DFT results

Compound, Symmetry, Case, measured, Functional, Remark, Result
RbInS2, C2/c, on the r2SCAN+rVV10 structure, -, LC-ωPBE, -, computed smallest valence-to-conduction band separation at the same k-point 8.26 eV
chalcopyrite copper aluminum disulfide, -, -, -, vdW-DF3-opt2, -, orientation-averaged shear modulus G 34.8 GPa; isotropic Young's modulus 91.8 GPa; Poisson coefficient ν in the isotropic approximation 0.320; elastic tensor component C11 113 GPa; elastic tensor component C12 68.7 GPa; elastic tensor component C13 71.9 GPa
1:2 ordered perovskite barium magnesium niobate, -, -, -, HSE06, -, heat of formation -3.02 eV/atom
chalcopyrite zinc silicon phosphide, "I-42d, No. 122", -, formation enthalpy = -123.9 kJ/mol, MS2, -, heat of formation -0.32 eV/atom
ScSI, Pmmn, -, -, rVV10, it relaxed far from the starting structure, cell length a 3.935 Å; b 5.105 Å; unit-cell edge length c 8.868 Å
Rb3Ta2AsS11, "Cc, No. 9", -, "optical gap = 2.21 eV (powder, electronic absorption spectroscopy)", r²SCAN0, -, computed energy band gap 3.74 eV
YNiSb, F-43m, on the r2SCAN structure, -, B3LYP, -, computed energy band gap 0.91 eV
CdCl2-type NiCl2, R-3m, -, -, PBEsol, in its own antiferromagnetic order, net magnetic moment μ 0.00 μB/atom
MoF5, C2/m, -, -, r2SCAN, -, cohesive energy per atom 4.33 eV/atom
FeGa3, P42/mnm, -, "Debye temperature = 382 K (single crystal, calorimetric, T^3 term of heat capacity below 3 K)", AM05, -, longitudinal sound speed 5.54 km/s; transverse sound speed cT 3.24 km/s; Debye characteristic temperature 428 K
antifluorite lithium telluride, -, -, -, revPBE, -, computed smallest valence-to-conduction band separation at the same k-point 3.13 eV
zircon-type lutetium orthovanadate, "I4_1/amd, No. 141", -, "highest zone-centre phonon = 900 cm⁻¹ (single crystal, polarized micro-Raman spectroscopy)", RPBE, without LO-TO splitting, maximum zone-center phonon frequency (no LO-TO splitting) 863 cm-1
A15 Nb3Sn, Pm-3n, -, volume = 18.33 Å³/atom (diffraction), optB86b-vdW, -, volume 18.4 Å3/atom
Mn4Nb2O9, "P-3c1, No. 165", -, -, RPBE, -, computed energy band gap 1.63 eV
gamma-InSe, R3m, -, -, optB86b-vdW, -, volume 29.7 Å3/atom
europium monoxide, "Fm-3m, No. 225", -, "Debye temperature = 350 K (single crystal, from elastic constants, from ultrasonic elastic constants at 78 K)", vdW-DF2, -, longitudinal sound speed 4.54 km/s; transverse sound speed cT 2.66 km/s; Debye characteristic temperature 339 K
wurtzite GaN, P63mc, on the r2SCAN structure, band gap = 3.4 eV (2H), DD-r²SCANH with spin-orbit coupling, -, computed energy band gap 3.68 eV
rock-salt rubidium chloride, "Fm-3m, No. 225", -, "zone-centre LO phonon = 173 cm⁻¹ (NaCl structure, 80 K, inelastic neutron scattering)", PBE0, -, top Γ-point phonon frequency ν_max with the long-range dipole-dipole (LO-TO) correction 166 cm-1; longitudinal optical phonon frequency at the Γ point 166 cm-1
alpha-germanium selenide, "Pnma, No. 62", -, "formation enthalpy = -50.3 kJ/mol (298.15 K, fluorine combustion calorimetry)", HSE06+D3, D3 may have made this false, heat of formation -0.27 eV/atom
cubic barium titanate, "Pm-3m, No. 221", -, bulk modulus = 200 GPa (cubic perovskite), SCAN, -, bulk modulus K 183 GPa
delta-yttrium sulfide, -, on the r2SCAN structure, band gap = 2.58 eV (monoclinic), CAM-B3LYP, -, computed smallest valence-to-conduction band separation at the same k-point 5.21 eV
Magnéli phase V5O9, -, -, -, r²SCAN+rVV10, -, net magnetic moment μ 0.50 μB/atom
1T-TiTe2, P-3m1, -, -, PBEsol, -, net magnetic moment μ 0.00 μB/atom
cobalt triantimonide, "Im-3, No. 204", -, a = 9.039 Å, r²SCAN0, -, cell length a 8.990 Å
skutterudite iridium triantimonide, -, -, volume = 24.76 Å³/atom (diffraction), rVV10, -, volume 26.8 Å3/atom
diamond-cubic germanium, -, -, "volume = 22.64 Å³/atom (298 K, diffraction)", optB88-vdW, -, volume 23.8 Å3/atom
Heusler Pd2TiSn, "Fm-3m, No. 225", -, -, "r²SCAN, corrected for spin-orbit coupling", -, heat of formation -0.60 eV/atom
NaTl-type lithium aluminide, -, -, "a = 6.38 Å (δ, precipitate in Al-Li alloys)", LAK, -, cell length a 6.322 Å
orthorhombic palladium diselenide, -, -, -, r²SCAN+D4, -, heat of formation -0.34 eV/atom
rock-salt samarium monotelluride, -, 4f electrons in the valence, -, r²SCAN0, -, volume 36.8 Å3/atom
titanium trisulfide, "P2_1/m, No. 11", -, "band gap = 0.9 eV (77 K, photocurrent spectroscopy)", PBE0, -, computed smallest valence-to-conduction band separation at the same k-point 1.74 eV
Tl2TeI6, "P2_1/c, No. 14", on the r2SCAN+rVV10 structure, optical gap = 1.47 eV (optical), "G0W0 from r²SCAN, plus r²SCAN's shift by spin-orbit coupling", -, computed smallest valence-to-conduction band separation at the same k-point 2.29 eV